Computed values

Within r2SCAN+D4, PH₄Cl₃ (space group Cmc2₁, #36) is found to have a mean atomic volume of 16.3 Å^3/atom.

Within DFT-r2SCAN, Li11Sr2N5 (space group Cmmm) is found to have a mean atomic volume of 13.2 Å^3/atom.

Within DFT-r2SCAN, Th2NiBi2F2 (space group P-4m2) is found to have a mean atomic volume of 21.1 Å^3/atom.

Within r2SCAN+rVV10, RbAuHfTe₃ (space group P-1, #2) is found to have a mean atomic volume of 31.3 Å^3/atom.

MgNi₅O₆ (space group C2/m, #12) was studied in r2SCAN+U, where its mean atomic volume equals 9.2 Å^3/atom.

Mg₂MnZn₃ (space group R-3m, #166) was studied in DFT-r2SCAN, where its mean atomic volume equals 16.3 Å^3/atom.

In experiments on TcBr4 (Pbca), the volume is 28.38 Å³/atom (157 K, diffraction). technetium tetrabromide (space group P2/c, #13) was studied in r2SCAN+rVV10, where its mean atomic volume equals 28.8 Å^3/atom.

Mn₃Ru₂RhSi₃ (space group Amm2, #38) was studied in DFT-r2SCAN, where its mean atomic volume equals 13.6 Å^3/atom.

In the lab, Cs3BP2 (C2/c) shows a volume of 36.78 Å³/atom (diffraction). Cs3BP2 (space group C2/c) was studied in r2SCAN+rVV10, where its mean atomic volume equals 36.0 Å^3/atom.

When NbCd3 (Pm-3m) is measured, the volume is 18.72 Å³/atom (diffraction). Within DFT-r2SCAN, NbCd₃ (space group Pm-3m, #221) is found to have a mean atomic volume of 19.5 Å^3/atom.

Within DFT-r2SCAN, MnSc₂CrO₇ (space group C2/m, #12) is found to have a mean atomic volume of 10.1 Å^3/atom.

Experimentally, Rb2LiGaF6 (R-3m) has a volume of 14.17 Å³/atom (diffraction). Within DFT-r2SCAN, Rb₂LiGaF₆ (space group R-3m, #166) is found to have a mean atomic volume of 14.0 Å^3/atom.

SrNi₆C₂ (space group Fd-3m, #227) was studied in r2SCAN+rVV10, where its mean atomic volume equals 12.9 Å^3/atom.

CaAuAs (space group P6₃/mmc, #194) was studied in DFT-r2SCAN, where its mean atomic volume equals 22.4 Å^3/atom.

K₂SrSmH₆ (space group P4/nmm, #129) was studied in DFT-PBE, where its mean atomic volume equals 17.4 Å^3/atom.

As measured, AgF2 (Pbca) has a volume of 13.80 Å³/atom (diffraction). silver(II) fluoride (space group I4/mcm, #140) was studied in DFT-HSE06, where its mean atomic volume equals 15.1 Å^3/atom.

Measurements on ZnWO4 (P2/c) find a volume of 11.07 Å³/atom (293 K, diffraction). ZnWO4 (space group P2/c) was studied in DFT-PBE, where its mean atomic volume equals 11.4 Å^3/atom.

Experimentally, CuHgSBr (Pmma) has a volume of 23.77 Å³/atom (diffraction). Within HSE06+D3, CuHgSBr (space group Pmma, #51) is found to have a mean atomic volume of 23.3 Å^3/atom.

Within DFT-r2SCAN, NaLi₂AsO₄ (space group I-42m, #121) is found to have a mean atomic volume of 11.1 Å^3/atom.

In the lab, Li2MnF6 (P-3m1) shows a volume of 10.44 Å³/atom (diffraction). lithium hexafluoromanganate(IV) (space group I4₁22, #98) was studied in DFT-r2SCAN, where its mean atomic volume equals 26.1 Å^3/atom.

Within r2SCAN+rVV10, Cs2HgSnPo4 (space group C2) is found to have a mean atomic volume of 43.6 Å^3/atom.

Measurements on LiAlO2 (P41212) find a volume of 10.52 Å³/atom (diffraction). Within DFT-r2SCAN, α-LiAlO2 (space group R-3m) is found to have a mean atomic volume of 8.0 Å^3/atom.

Within DFT-r2SCAN, BaBeO2 (space group Cmce) is found to have a mean atomic volume of 13.0 Å^3/atom.

Within rev-vdW-DF2, LiAgBr4 (space group C2/c) is found to have a mean atomic volume of 26.2 Å^3/atom.

Within DFT-r2SCAN, KTlF₄ (space group P4/mmm, #123) is found to have a mean atomic volume of 15.1 Å^3/atom.

Within DFT-r2SCAN, ThCoH₄ (space group P2₁/m, #11) is found to have a mean atomic volume of 9.3 Å^3/atom.

CsOs2O6 (space group Fd-3m) was studied in DFT-r2SCAN, where its mean atomic volume equals 14.6 Å^3/atom.

Within DFT-r2SCAN, TaMn₂B₄ (space group Immm, #71) is found to have a mean atomic volume of 8.8 Å^3/atom.

Li₂Mn₃F₁₂ (space group C2, #5) was studied in DFT-PBE, where its mean atomic volume equals 11.4 Å^3/atom.

Sr₂NHF₂ (space group P3m1, #156) was studied in r2SCAN+rVV10, where its mean atomic volume equals 14.8 Å^3/atom.

LuBiO₃ (space group Ccc2, #37) was studied in r2SCAN+rVV10, where its mean atomic volume equals 16.9 Å^3/atom.

AgHTe (space group P2₁3, #198) was studied in DFT-r2SCAN, where its mean atomic volume equals 26.7 Å^3/atom.